Calculated properties

When interstitial H in Ga2BAs3 (space group Cmc21) is calculated with r2SCAN, against HSE06's band edges, the donor CTL below the CB minimum is 1.17 eV, the energy of the defect's acceptor level (E_VBM = 0) is 0.34 eV, the depth of the deepest CTL from the closest band edge is 0.34 eV and the ΔE_form(H_i, q = +1) at the VBM is 1.77 eV.
We ran DFT (r2SCAN) on the (116) tetragonal Mg5RhPd5Pb surface (space group I-4m2) and found that its r²SCAN adsorption energy E_ads of molecularly adsorbed H2S is -0.88 eV.
When tetragonal Mn8Ga2Al7Sn (space group P4/nmm) is calculated with DFT (r2SCAN), the calculated density is 5.45 g/cm3, the decomposition energy ΔE_d (compound minus competing phases) is 28 meV atom⁻¹, the cohesive energy is 3.58 eV per atom and the DOS(E_F) is 0.37 per eV per atom.
We ran DFT (r2SCAN) on trigonal ThCu2P2 (space group P-3m1) and found that its mean atomic volume is 18.1 A^3/atom. Experimentally, it has a volume of 18.18 Å³/atom (diffraction).
When the (101) surface of MgCdHfS4 (space group Imma) is calculated with r2SCAN+rVV10, the E_vac − E_VBM is 5.44 eV.
When hexagonal MoIrB (space group P6_3mc) is calculated with DFT (r2SCAN), the compression modulus is 307 GPa.
When the (11-20) rhombohedral InAlAs2 surface (space group R3m) is calculated with r2SCAN+rVV10, the surface energy γ is 0.77 J m-2.
When orthorhombic FeNi3Pt2 (space group Cmmm) is calculated with DFT (r2SCAN), the compression modulus is 224 GPa.
We ran derived from HSE06, and from the study of self-trapping (r2SCAN, with the carrier's self-interaction removed), with any spin-orbit correction on triclinic Nb4O9(O2) (space group P1) and found that its calculated bandgap with any SOC correction, minus the depth of the hole polaron level is 1.25 eV.
When the (100) surface of SiO2 (space group I-42d) is calculated with r2SCAN+rVV10, the surface energy γ is 1.48 J m-2. When SiO2 (amorphous) is measured, the mean surface energy is 0.259 J/m² (296 K, surface enthalpy, dried precipitated silica gel, heat of solution calorimetry).
When monoclinic WRe (space group P2_1/m) is calculated with DFT (r2SCAN), the net magnetization is 0.00 Bohr magnetons per atom.
We ran DFT (r2SCAN) on orthorhombic Fe4Ni5Pt3 (space group Cmm2) and found that its enthalpy of formation is -0.19 eV per atom.
When the (210) cubic perovskite barium germanate surface (space group Pm-3m) is calculated with r2SCAN+rVV10, the surface energy γ is 0.82 J m-2.
We ran DFT (r2SCAN) on cubic Sr3B2N4 (space group Pm-3m) and found that its compression modulus is 77 GPa.
When tetragonal Ta2IrAl3 (space group P4/mmm) is calculated with DFT (r2SCAN), the rigidity modulus is 97 GPa and the Young's modulus is 248 GPa.
We ran r2SCAN, against HSE06's band edges on the chlorine interstitial in rhombohedral cadmium cyanamide (CdCN2) (space group R-3m) and found that its energy of the defect's acceptor level (E_VBM = 0) is 1.11 eV and its depth of the deepest CTL from the closest band edge is 1.11 eV.